Calculated properties

| Compound | Space group | Case | Functional | Remark | Static k value | experiment |
|---|---|---|---|---|---|---|
| BaSrAl₃GaO₈ | #143 | - | r2SCAN+D4 | - | 11.5 | - |
| lutetium fluoride | #221 | started as R-3c | r²SCAN | - | 6.1 | LuF3 (Pnma): static permittivity 9.093 (along a, 295 K, polarized infrared reflectance) |
| Cs2Hg3Ti2S8 | P-1 | - | GGA-PBEsol | - | 14.6 | - |
| sodium tetraiodoaluminate | #82 | on the lattice of CuAlI4 | GGA-PBEsol | - | 5.5 | - |
| Sr₃SSe₂ | #71 | - | GGA-PBEsol | - | 11.7 | - |
| Na2InI3 | Immm | - | r²SCAN | - | 13.2 | - |
| Be₂Zn₃S₄Se | #119 | +1.2% shear strain between [100] and [001] | GGA-PBEsol | - | 8.5 | - |
| BeO2 | Pa-3 | -1% biaxial strain in the (001) plane | r²SCAN | - | 14.9 | - |
| LiAgAl₂S₄ | #82 | - | r2SCAN+D3(BJ) | - | 6.9 | - |
| tetragonal yttrium oxyfluoride | #129 | +3% shear strain between [110] and [001] | r²SCAN | doubtful: the differences between the cells may be largely numerical noise or rounding | 13.6 | - |
| InAl3PAs3 | Pmm2 | at 2 GPa | r2SCAN+D3(BJ)-ATM | - | 10.7 | - |
| brookite (titanium dioxide) | - | -1.6% uniaxial strain along [001] | r²SCAN | - | 60.3 | unstrained TiO2 (brookite, Pbca): static permittivity 78 |